Calculated properties

According to DFT-PBEsol, 1T-PtSe2 [P-3m1] has a density of states within about 0.2 eV of the Fermi level of 0.253 states/eV per atom.
At the HSE06@PBE level, hexagonal BN shows a computed band gap of 4.78 eV. As measured, it has a band gap of 5.95 eV (hexagonal, single crystal, direct, estimated from experiment).
According to PET-MAD-S 1.6 (machine-learned potential), HfSiTe [P4/nmm] has a lowest optical phonon at the zone centre (negative if imaginary) of 64.39 cm⁻¹.
According to rev-vdW-DF2, MoVP2I2 [P-6m2] (P = 1.5 GPa) (remark: doubtful) has a magnetic moment of 0.34 μB/atom.
According to rVV10, SnGeSb4Te8 [R-3m] has a volume of 33.3 Å³/atom.
According to PBE+U, LiNiRhO4 [Imma] has a magnetic moment of 0.00 μB/atom.
According to DFT-PBEsol, W3MoO12 [Cm] (uniaxial [100] strain of -1.2%) has an energy relative to the unstrained cell of 1.150 meV/atom and a uniaxial stress, positive in tension of -2.079 GPa.
According to DFT-PBEsol, GaAl2 [P-3m1] has a lattice constant a of 2.858 Å, a lattice constant c of 7.002 Å, a density of 4.146 g/cm³ and a mean distance to the nearest neighbour of 2.848 Å.
At the DFT-PBEsol level, Fe2PtNi9 [P4/mmm] (+1.5% (100) biaxial strain) shows a density of states within about 0.4 eV of the Fermi level of 1.088 states/eV per atom, a spin polarisation near the Fermi level of -51.35 %, a largest spin moment on one atom of 2.819 μB, an energy relative to the unstrained cell of 3.850 meV/atom and a mean in-plane stress, positive in tension of 3.779 GPa.
According to WC, CuO [P4_2/mmc] (-2.4% (001) biaxial strain) has a volume of 10.4 Å³/atom. Measurements on unstrained CuO (C2/c) find a volume of 10.13 Å³/atom (diffraction).
At the PET-MAD-S 1.6+D3(BJ) (machine-learned potential) level, Ga4Se3S [P3m1] shows a formation energy of -0.72 eV/atom.
According to DFT-PBEsol, TiTaRu2 [P4/mmm] (+2% (110) biaxial strain) has a volume of 15.1 Å³/atom.
At the DFT-PBE level, TiSiC2 [P3m1] (P = 6 GPa) shows a static dielectric constant of 19.3.
According to MACE-MPA-0 (machine-learned potential), AgAlAs2P2 [C2] (remark: without LO-TO splitting) has a highest zone-center phonon of 299 cm-1.
At the DFT-PBEsol level, Hf2Ti4C3N3 [Cm] shows a volume of 10.4 Å³/atom.
At the PBEsol+D3(BJ) level, GeSi2O6 [C222] (+1.6% biaxial strain in the (010) plane, other dimensions held) shows an electron effective mass of 0.56 m_e.